Computed values

In2TeSe (P-6m2) | r2SCAN+rVV10 | formation energy -0.53 eV/atom
chalcopyrite BeSiSb$_2$ | HSEsol | formation energy 0.02 eV/atom
cubic lanthanum zirconium oxide (La$_2$Zr$_2$O$_7$) (#227) | r2SCANh | formation energy -3.84 eV/atom [experimental value: formation enthalpy = -4102 kJ/mol (powder, 298 K, high-temperature oxide melt drop solution calorimetry)]
chalcopyrite CuInTe$_2$ | r2SCAN+rVV10 | formation energy -0.33 eV/atom [experimental value: formation enthalpy = -107.1 kJ/mol]
rhombohedral titanium copper oxide (Ti$_4$CuO$_2$) (#166) | r2SCAN | formation energy -1.58 eV/atom
orthorhombic strontium nickel arsenide (SrNi$_5$As$_3$) (#63) | r2SCAN | formation energy -0.55 eV/atom
cubic TiW$_2$Re intermetallic (#216) | r2SCAN | formation energy -0.24 eV/atom
RbAg2AsO4 (I-42m) | r2SCAN | formation energy -1.14 eV/atom